{"compound": "Hf₂Nb₂Zn", "space_group": "I4/mmm, No. 139", "method": "PBEsol+SOC", "resistivity at 300 K (a) [μΩ cm]": 26, "resistivity at 300 K (c) [μΩ cm]": 83}
{"compound": "Mn2Au", "space_group": "I4/mmm", "measured": "resistivity = 16 μΩ cm (tetragonal I4/mmm, single crystal, in the basal plane, 300 K, four-point resistivity)", "method": "DFT-PBEsol", "resistivity at 300 K (a) [μΩ cm]": 13, "resistivity at 300 K (c) [μΩ cm]": 68}
{"compound": "LaMg₂Sb₂", "space_group": "P3̄m1, No. 164", "method": "PBEsol+SOC", "resistivity at 300 K (a) [μΩ cm]": 33, "resistivity at 300 K (c) [μΩ cm]": 360}
{"compound": "SmAu2Si2", "space_group": "I4/mmm", "method": "DFT-r2SCAN", "resistivity at 300 K (a) [μΩ cm]": 17, "resistivity at 300 K (c) [μΩ cm]": 15}